Simulation summary

PBEsol gives Zn$_3$Cd$_2$O$_5$ (Cm) a mean atomic volume of 13.4 Å3/atom. r2SCAN gives zinc-blende indium(III) antimonide a mean atomic volume of 35.3 Å3/atom. As measured, it has a volume of 34.12 Å³/atom (diffraction). PET-OMat-S (machine-learned potential) predicts that ScAl2InN4 (Cm) has a mean atomic volume of 10.5 Å3/atom. PBEsol gives Ge$_3$Si (Imm2) a mean atomic volume of 22.0 Å3/atom. SevenNet-l3i5 (machine-learned potential) gives KRb3Ni2O4 (Amm2) a mean atomic volume of 22.9 Å3/atom. PBEsol gives NbTaO$_5$ (P-1) a mean atomic volume of 12.0 Å3/atom. PBE gives FeGaF5 (C2/m, no. 12) a mean atomic volume of 13.3 Å3/atom. PBE gives Ti$_2$ZrHfSr$_4$O$_{12}$ (I4/mmm) a mean atomic volume of 13.3 Å3/atom. MACE-MPA-0 (machine-learned potential) gives Al$_4$InY$_3$O$_{12}$ (R3) a mean atomic volume of 11.5 Å3/atom. PBE+D3(BJ) gives Cu$_6$Te$_2$SSe$_3$ (P3m1) a mean atomic volume of 20.6 Å3/atom. PBEsol gives La3ScO6 (R3) a mean atomic volume of 15.4 Å3/atom. WC predicts that fcc gold has a mean atomic volume of 17.1 Å3/atom. As measured, Au (Fm-3m) has a volume of 16.88 Å³/atom (293 K, diffraction).